GLLB-SC run on monoclinic GaAlO3 [C2/m, #12] finished: theoretical band gap Eg = 6.1 eV; vs experiment: GaAlO3 (alloy, R-3c): band gap = 6.45 eV (film, XPS energy-loss onset)
PBEsol run on GaAlNAs [P2221, #17] finished: theoretical band gap Eg = 0.0 eV
r2SCAN run on HfTa4NbN6 [Cm] finished: theoretical band gap Eg = 0.0 eV
PBEsol run on ordered PbS0.5Se0.25Te0.25 [C2/m, #12], (100) facet, t_film = 7.0 Å finished: theoretical band gap Eg = 0.4 eV
PBE run on zinc-blende AlAs [F-43m] finished: theoretical band gap Eg = 1.5 eV; vs experiment: band gap = 2.15 eV (300 K)
LDA run on rock salt PbTe [Fm-3m, #225] finished: theoretical band gap Eg = 0.6 eV; vs experiment: band gap = 0.19 eV (rock salt, 4 K, earlier experiment)
optB88-vdW run on LaIn2ScO6 [R3, #146] finished: theoretical band gap Eg = 2.4 eV
PBE+rVV10L run on BAlAsSb [R3m, #160] finished: theoretical band gap Eg = 0.7 eV
HSE06@PBE run on As2Se3 [C2/m], sheet, 1 layer finished: theoretical band gap Eg = 1.3 eV; vs experiment: bulk As2Se3 (phase not stated): optical gap = 1.78 eV (single crystal, 298 K, photon energy where absorption coefficient is 100 cm-1)
revPBE+D3(BJ) run on ordered Ge0.5Si0.5O2 [P-421m, #113], (100) facet, t_film = 4.3 Å finished: theoretical band gap Eg = 3.3 eV
r2SCAN run on CoPd2Ni [Cmmm, #65] finished: theoretical band gap Eg = 0.0 eV
RPBE run on PdZn, (101) surface slab, approximately 9 Å thick, with Hg on the outermost Zn sites finished: theoretical band gap Eg = 0.0 eV
PBEsol run on HfO2, (100) surface slab, approximately 8 Å thick, with S on the outermost O sites finished: theoretical band gap Eg = 1.5 eV
PBEsol run on TlPbI3 [Cmcm, #63] finished: theoretical band gap Eg = 2.0 eV; vs experiment: band gap = 2.23 eV (powder, 295 K, diffuse reflectance)
HSE06@PBE run on B3 MgSe, (110) facet, t_film = 4.2 Å finished: theoretical band gap Eg = 4.0 eV; vs experiment: bulk MgSe (zinc blende, F-43m): band gap = 4.05 eV (300 K)
HSE06@PBE run on Bi2O2Se [I4/mmm, #139] finished: theoretical band gap Eg = 1.2 eV